Simulation summary

We ran LDA (VWN) on 1T-VTe2 (P-3m1) and found that its net spin moment is 0.00 μB/atom. We ran PBE0@PBE on monoclinic W3MoS6Te2 (Pm) (biaxial ε∥ = -0.75%, (001) plane) and found that its calculated Eg is 1.79 eV. We ran PBE+D3(BJ) on orthorhombic W3TaSe6Te2 (Pmm2) and found that its formation enthalpy is -0.47 eV atom⁻¹. We ran EAM (force field) on TiMo3Co8 (P-4m2) (-1% biaxial strain in the (001) plane) and found that its average volume per atom is 12.9 Å^3/atom. When trigonal SnNb3C2Ge2 (P3m1) is calculated with optB88-vdW, the electronic DOS in a window of about ±0.2 eV centered on the Fermi energy is 0.756 states/eV per atom. Experiment gives WO3 (phase not stated) at ambient pressure a band gap of 2.6 eV (direct). When alpha-WO3 (P4/nmm) (under 8 GPa) is calculated with HSE06@PBE, the calculated Eg is 2.23 eV. We ran PBEsol on rhombohedral HfTi4N5 (R-3m) (biaxial ε∥ = +2%, (0001) plane) and found that its average volume per atom is 10.0 Å^3/atom. We ran GW (G0W0 from PBE) on cubic BiAlO3 and found that its calculated Eg is 2.16 eV. When unstrained Be4TeO7 (F-43m) is measured, a = 7.577 Å (diffraction). When unstrained Be4TeO7 (cubic, F-43m) is measured, the density is 4.2 g/cm³ (powder, measured density). We ran PBEsol on cubic Be4TeO7 (F-43m) (biaxial ε∥ = -1%, (111) plane) and found that its a is 7.567 Å, its theoretical density is 4.225 g/cm3, its average nearest-neighbour interatomic distance is 1.645 Å, its minimum first-shell distance around Te is 1.924 Å, its longest Te–X distance (X = first-shell neighbor) is 1.925 Å and its strain along the (111) plane normal is 0.524 %. We ran LDA on monoclinic SnSi3Ge4 (Cm) and found that its calculated Eg is 0.00 eV. When hexagonal HfTiSbP (P-6m2) (ordering with P3m1 symmetry, 5% of pairs unlike) is calculated with WC, the electronic DOS in a window of about ±0.4 eV centered on the Fermi energy is 0.374 states/eV per atom. When rhombohedral NaAgTa2O6 (R3) is calculated with PBEsol, the hole effective mass (harmonic mean over directions) is 1.995 m₀. We ran rev-vdW-DF2 on trigonal Sn4NbS2Se8 (P-3m1) (under 6 GPa) and found that its electronic DOS in a window of about ±0.4 eV centered on the Fermi energy is 0.208 states/eV per atom. When Ba2Mn2OSe2F2 (I4/mmm) (spins ferromagnetic) is calculated with PBEsol, the average volume per atom is 19.2 Å^3/atom. Experimentally, unstrained GeO2 (rutile, P42/mnm) has a highest zone-centre phonon of 870 cm⁻¹ (single crystal, nonpolarized backscattering Raman). When rutile GeO2 (P42/mnm) (+2% uniaxial strain along [100], other dimensions held) is calculated with PBEsol (remark: without LO-TO splitting), the ω_max(Γ) is 792 cm-1. We ran LDA on monoclinic KH2PO3S (Cm) and found that its electron effective mass is 0.44 m₀. We ran PBEsol on rhombohedral SrCdF4 (R-3m) and found that its theoretical density is 5.287 g/cm3, its average nearest-neighbour interatomic distance is 2.363 Å, its a is 3.952 Å and its mean distance between the cadmium site and the 8 closest atoms is 2.372 Å. We ran PET-OMat-S (machine-learned potential) on tetragonal NbNi2Ga (P4/mmm) (remark: without LO-TO splitting) and found that its ω_max(Γ) is 235 cm-1. When unstrained AlAs (zinc blende, F-43m) is measured, the highest zone-centre phonon is 363 cm⁻¹ (Raman). When zinc-blende AlAs (cell parameters taken from GaAs) is calculated with GFN1-xTB (tight binding) (remark: without LO-TO splitting), the ω_max(Γ) is 278 cm-1. When rhombohedral BiRuO3 (R3c) (biaxial ε∥ = +3%, (0001) plane) is calculated with MACE-MPA-0 (machine-learned potential), the average volume per atom is 13.0 Å^3/atom. When full-Heusler TiRu2Al is calculated with PW91, the electronic DOS in a window of about ±0.2 eV centered on the Fermi energy is 0.903 states/eV per atom and the Fermi velocity averaged over the Fermi surface is 3.308 10⁵ m/s. We ran revTPSS on cubic Sr2HfPbO6 (Fm-3m) and found that its electron effective mass is 0.31 m₀. When a 2D sheet of H2FeO2 (under an in-plane biaxial strain of +1%) is calculated with PBEsol, the lowest Γ-point phonon frequency excluding acoustic modes (imaginary reported as negative) is 236.7 cm-1. We ran MACE-MPA-0 (machine-learned potential) on Co7AuIn4 (P2/m) and found that its lowest Γ-point phonon frequency excluding acoustic modes (imaginary reported as negative) is 54.39 cm-1.